{"compound": "Mo4SeTe7", "space_group": "P3m1, trigonal", "method": "rev-vdW-DF2", "computed E_gap [eV]": 0.46}
{"compound": "TiMoGe2", "space_group": "P-6m2, hexagonal", "method": "optB88-vdW", "volume per atom [Å³ per atom]": 16.5}
{"compound": "Co", "space_group": "Fm-3m, cubic", "observed": "Young's modulus 199.7 GPa (β (fcc), 298 K), C11 225 GPa (298 K), C12 160 GPa (298 K), C44 92 GPa (298 K), Poisson's ratio 0.337 (β (fcc), 298 K); Co (P63/mmc): shear modulus 77.47 GPa (averaged experimental value referred to 0 K)", "method": "PET-OMat-S (machine-learned potential)", "G_H [GPa]": 97.31, "Hill-averaged Young's modulus [GPa]": 244.9, "elastic stiffness constant C11 [GPa]": 240.7, "elastic stiffness constant C12 [GPa]": 132.7, "elastic stiffness constant C44 [GPa]": 144.3, "Hill-averaged Poisson ratio": 0.258}
{"compound": "Pb3ZrTi2O9", "space_group": "Pmm2, orthorhombic", "method": "LDA", "volume per atom [Å³ per atom]": 12.9}
{"compound": "cubic BaZrO3", "system": "+1.6% (110) biaxial strain", "observed": "unstrained BaZrO3 (Pm-3m): volume 14.73 Å³/atom (diffraction)", "method": "PW91", "volume per atom [Å³ per atom]": 15.4}
{"compound": "LiBiO3", "space_group": "R-3c", "method": "PBE", "CBM effective mass [m0]": 0.49}
{"compound": "CdHg3Zn2O6", "space_group": "P3m1, trigonal", "method": "SevenNet-l3i5 (machine-learned potential)", "remark": "without LO-TO splitting", "top zone-centre optical mode [1/cm]": 511}
{"compound": "Mg4Zn3O7", "space_group": "C2/m", "system": "C2/m order with 52% unlike pairs", "method": "rigid-ion Morse (force field)", "lowest optical phonon frequency at Γ (imaginary shown as negative) [1/cm]": 135.7}
{"compound": "CrMoN2", "space_group": "P-3m1", "system": "+1.5% uniaxial strain along [1-100]", "method": "BLYP", "D(E) averaged from about 0.2 eV below to about 0.2 eV above E_F [states/eV per atom]": 0.748, "average electron speed at the Fermi level [10⁵ m/s]": 3.941, "total energy per atom referenced to zero strain [meV atom⁻¹]": 2.998, "axial stress under uniaxial loading (tensile positive) [GPa]": 6.196}
{"compound": "TiO2", "space_group": "P42/nmc, tetragonal", "system": "at the lattice parameters of HfO2", "observed": "unstrained TiO2 (anatase, I41/amd): band gap 3.25 eV", "method": "GW (G0W0 from LDA)", "computed E_gap [eV]": 2.91}
{"compound": "Cs2LiInCl6", "space_group": "P4/mmm, tetragonal", "method": "MACE-MPA-0 (machine-learned potential)", "remark": "doubtful: it relaxed to a cell whose proportions differ from the given one's by over 8%", "G_H [GPa]": 7.17, "Hill-averaged Young's modulus [GPa]": 18.57, "elastic stiffness constant C11 [GPa]": 43.44, "elastic stiffness constant C12 [GPa]": 9.48, "elastic stiffness constant C13 [GPa]": 9.49, "elastic stiffness constant C33 [GPa]": 13.68}
{"compound": "PtPd2NiSi4", "space_group": "Pm, monoclinic", "method": "LDA", "D(E) averaged from about 0.2 eV below to about 0.2 eV above E_F [states/eV per atom]": 0.258}
{"compound": "Ta2Nb2MoC5", "space_group": "R-3m, rhombohedral", "system": "+2% (0001) biaxial strain", "method": "PET-MAD-S 1.6 (machine-learned potential)", "total energy per atom referenced to zero strain [meV atom⁻¹]": 10.03, "mean in-plane stress σ_∥ (positive = tensile) [GPa]": 7.726}
{"compound": "GaAl3O6", "space_group": "Pm, monoclinic", "observed": "GaAl3O6 (alloy, R-3c): band gap 7.88 eV (film, XPS energy-loss onset)", "method": "PBE0@PBE", "computed E_g (direct) [eV]": 5.476}
{"compound": "Hf2Au", "space_group": "I4/mmm", "system": "-0.75% uniaxial strain along [100]", "method": "PBEsol", "D(E) averaged from about 0.2 eV below to about 0.2 eV above E_F [states/eV per atom]": 0.357, "average electron speed at the Fermi level [10⁵ m/s]": 5.007, "total energy per atom referenced to zero strain [meV atom⁻¹]": 0.467, "axial stress under uniaxial loading (tensile positive) [GPa]": -1.054}
{"compound": "BiScO3", "space_group": "P4mm, tetragonal", "system": "pressurized to 16 GPa", "method": "HSE06", "computed E_gap [eV]": 2.27}
{"compound": "WP", "space_group": "P-6m2, hexagonal", "system": "pressurized to 10 GPa", "method": "r2SCAN+rVV10", "D(E) averaged from about 0.2 eV below to about 0.2 eV above E_F [states/eV per atom]": 0.331, "average electron speed at the Fermi level [10⁵ m/s]": 7.550}
{"compound": "ZrGeO4", "space_group": "P-4m2", "system": "at 12 GPa", "method": "GLLB-SC", "remark": "doubtful", "reciprocal of the direction-averaged inverse hole effective mass [m0]": 2.479}
{"compound": "Pb3SnTi2O9", "space_group": "Cmmm, orthorhombic", "method": "AM05", "computed E_g (direct) [eV]": 2.386}
{"compound": "Ag2ZnSnS4", "space_group": "I-42m", "method": "PBEsol", "volume per atom [Å³ per atom]": 22.2}
{"compound": "NbMoSe2S2", "space_group": "P-6m2, hexagonal", "method": "r2SCAN", "DOS(E_F) [states/eV per atom]": 0.463}
{"compound": "IrTe2", "space_group": "P-3m1", "system": "+3% biaxial strain in the (0001) plane", "method": "PBE+D3(BJ)", "remark": "without LO-TO splitting", "top zone-centre optical mode [1/cm]": 169}
{"compound": "Na2SnMoO6", "space_group": "R-3, rhombohedral", "method": "PBEsol", "remark": "without LO-TO splitting", "top zone-centre optical mode [1/cm]": 864}
{"compound": "Mg2AsBr", "space_group": "R3m, rhombohedral", "method": "HSE06", "computed E_g (direct) [eV]": 0.847}